1. Cd<sub>4</sub>As<sub>3</sub>P<sub>5</sub> (space group P2): r2SCAN electron band mass 0.27 m0
2. BaSn<sub>2</sub>I<sub>6</sub> (space group R-3m): r²SCAN+rVV10 formation energy -1.26 eV atom⁻¹
3. Zr<sub>2</sub>NbIr<sub>2</sub> (space group Immm): optPBE-vdW (remark: doubtful: the average over energy may be far from the value at the Fermi level itself, and can even change the other way) electronic density of states near the Fermi level (within about 0.2 eV) 0.923 states/eV per atom
4. Cd<sub>3</sub>Hg<sub>2</sub>S<sub>4</sub>Te (space group Imm2): r²SCAN50 calculated min. direct gap 2.948 eV
5. Mg<sub>5</sub>S<sub>4</sub>Te (space group I-4m2), -2% (001) biaxial strain: r2SCAN (remark: without LO-TO splitting) highest optical phonon frequency at Γ 405 cm⁻¹
6. HfNb<sub>2</sub>Ti<sub>3</sub>N<sub>6</sub> (space group P312): MACE-MPA-0 (machine-learned potential) formation energy -1.32 eV atom⁻¹
7. ScGe<sub>2</sub>SbSe<sub>2</sub>S<sub>3</sub> (space group Cm): PBEsol (remark: doubtful) electron band mass 0.21 m0
8. Cu<sub>2</sub>MgSiS<sub>4</sub> (space group I-42m): LDA mean atomic volume 17.7 Å3/atom; vs measured: Cu2MgSiS4 (Pmn21): volume 18.83 Å³/atom (293 K, diffraction)